At the GGA-PBEsol level, a Sc2PtSn(010) slab (P2_1/m) (t_film = 8.8 Å) shows a WF of 3.9 eV.
At the HISS level, a BaPdO3(010) slab (C2/m) (t_film = 5.6 Å) shows a computed energy gap of 4.0 eV.
According to MACE-MPA-0 (machine-learned potential), GaSe (Fm-3m) has an average volume per atom of 22 Å3/atom. Measurements on GaSe (P63/mmc) find a volume of 24.24 Å³/atom (diffraction).
According to GGA-PBEsol, YIr5 (P6/mmm) has an average volume per atom of 17 Å3/atom.
According to r²SCAN, a vanadium-for-tungsten substitution in W2C (Pbcn) (1 in every 16 substituted) has an electronic DOS in a window of about ±0.4 eV centered on the Fermi energy of 0.463 states/eV per atom.
At the GGA-PBEsol level, Hf5Nb4C6 (P1) shows an electronic DOS in a window of about ±0.4 eV centered on the Fermi energy of 0.393 states/eV per atom and an enthalpy of mixing ΔH_mix from the R-3m end members Hf3C2 and Nb3C2 of -14.24 meV per atom.
At the r²SCAN level, a MnP-type NiSi(001) slab (t_film = 8.3 Å) shows a mean distance to the closest neighbouring atom of 2.254 Å, a z_max − z_min of the slab's atomic positions of 6.859 Å and a minimum nearest-neighbour distance of 2.218 Å.
At the PBEsol+D3 level, a sheet of Ga2Te5 (Cmc2_1) (1L) shows an electron affinity of 3.8 eV.
At the SevenNet-l3i5+D3(BJ) (machine-learned potential) level, a phosphorus-for-oxygen substitution in Ba2Y2Ge2O (I4/mmm) (1 in every 5 substituted) shows an energy of substitution of 4.1 eV.
According to vdW-DF2, a Fe5CoPt4(110) slab (Pmmm) (t_film = 4.3 Å) (remark: doubtful: it includes the strain energy of another functional's geometry) has a γ_surf of 1.2 J/m2.
At the DFT-LDA level, a neutral hafnium monovacancy in ordered Hf0.5Zr0.5GeAs (P4mm) (24-site supercell) shows an electronic DOS in a window of about ±0.4 eV centered on the Fermi energy of 0.483 states/eV per atom.
At the MACE-MPA-0 (machine-learned potential) level, Pd13Ni2 (P-1) (remark: without LO-TO splitting) shows an ω_max(Γ) of 202 1/cm.
According to r²SCAN, a Sc4FeTe(001) slab (C2/c) (t_film = 7.6 Å) has a γ_surf of 1.2 J/m2.
According to r2SCAN+rVV10, a zirconium-for-tantalum substitution in 2H-TaSe2 (1 in every 8 substituted) has an energy of substitution of -1.2 eV.
At the GGA-PBEsol level, a tin-for-titanium substitution in pseudobrookite-type Al2TiO5 (1 in every 6 substituted) shows an energy of substitution of 4.8 eV.
At the HSE level, a neutral Bi-on-Ag antisite in AgCuIn2Bi2 (F222) (36-atom cell, from the pure elements) (remark: doubtful: it includes the strain energy of another functional's geometry) shows a defect formation energy of 1.0 eV.
According to r²SCAN, HfZrN (P2/m) has an electronic DOS in a window of about ±0.4 eV centered on the Fermi energy of 0.632 states/eV per atom, a Hill-averaged shear modulus GH of 87.22 GPa, a modulus of elasticity (Hill average) of 223.7 GPa, an enthalpy of mixing ΔH_mix from the P-3m1 end members Hf2N and Zr2N of -0.245 meV per atom, a ν_VRH of 0.282 and an aggregate compressional wave velocity VP of 5.401 km s⁻¹.
According to GGA-PBEsol, a neutral zinc monovacancy in Co4ZnGa3 (P4/mmm) (32-atom supercell, referenced to the pure elements) has a defect formation energy of 2.5 eV.
According to GGA-PBEsol, a neutral titanium monovacancy in TiRh4Al5 (P4/mmm) (40-site supercell) has an electronic DOS in a window of about ±0.4 eV centered on the Fermi energy of 0.397 states/eV per atom.
According to OFR2, a zinc-for-platinum substitution in L12-ordered Fe3Pt (11.1% Zn substitution) has an electronic DOS in a window of about ±0.4 eV centered on the Fermi energy of 0.985 states/eV per atom, a spin polarisation near the Fermi level of -50.88 %, a total spin moment per cell of 74.83 Bohr magnetons and a largest on-site spin moment of 2.721 Bohr magnetons.
At the HSE level, a bromine-for-oxygen substitution in Ge2N2O (Cmc2_1) (25% Br substitution) shows a computed largest gap near EF of 3.250 eV and a computed highest occupied to lowest unoccupied eigenvalue gap of 0.000 eV.
According to r²SCAN, Ta5VSi2 (P-4m2) has a density ρ of 13.12 g/cm^3, a mean distance to the closest neighbouring atom of 2.585 Å, a cell parameter a of 5.071 Å, a c lattice constant of 4.978 Å, an average bond length from V to its 14 closest atoms of 2.931 Å and an average bond length from Ta to its 14 closest atoms of 2.928 Å.
According to HSE, a niobium-for-platinum substitution (11-fold site) in Pt2Si (P31m) (1 in every 18 substituted) has an electronic DOS in a window of about ±0.4 eV centered on the Fermi energy of 0.236 states/eV per atom.
According to PBEsol+U, Au substituting for Cu in Mg5CuO6 (C2/m) (1 in 4) (remark: doubtful: a missing or small moment may come from starting with too little spin, or none) has a total spin moment per cell of 2 Bohr magnetons.
According to r2SCAN+SOC, Ru2TaNbC3 (P-1) (remark: doubtful: it includes the strain energy of another functional's geometry) has a formation energy of -0.2 eV/atom.
According to r²SCAN, a strontium-for-lanthanum substitution in La3Ru2 (R-3c) (1 in every 18 substituted) has an electronic DOS in a window of about ±0.4 eV centered on the Fermi energy of 0.597 states/eV per atom.
According to r2SCAN+rVV10, an antimony-for-copper substitution in SrCuO2 (Cmcm) (1 in every 8 substituted) has an electronic DOS in a window of about ±0.4 eV centered on the Fermi energy of 0.224 states/eV per atom.
At the r²SCAN level, a SrRhAuGa2(110) slab (P4/nmm) (t_film = 8.7 Å) (remark: doubtful) shows an electronic DOS in a window of about ±0.2 eV centered on the Fermi energy of 0.394 states/eV per atom.
At the r²SCAN level, MnCu3In4 (I4/mmm) (remark: doubtful) shows a computed energy gap of 0.0 eV.
According to HSE, the (10-10) surface of CoAuCu4Sn6 (P-3m1) (10.6 Å film) has a WF of 4.3 eV.
According to r2SCAN+SOC, a neutral palladium monovacancy in Hf3Pd4Bi2Sb2 (Fmm2) (33-atom supercell, referenced to the pure elements) (remark: doubtful: it includes the strain energy of another functional's geometry) has a defect formation energy of 1.9 eV.
At the GGA-PBEsol level, ordered Cs0.5Rb1.5GeCl3Br (Amm2) (remark: doubtful) shows a conduction-band effective mass of 0.23 m0.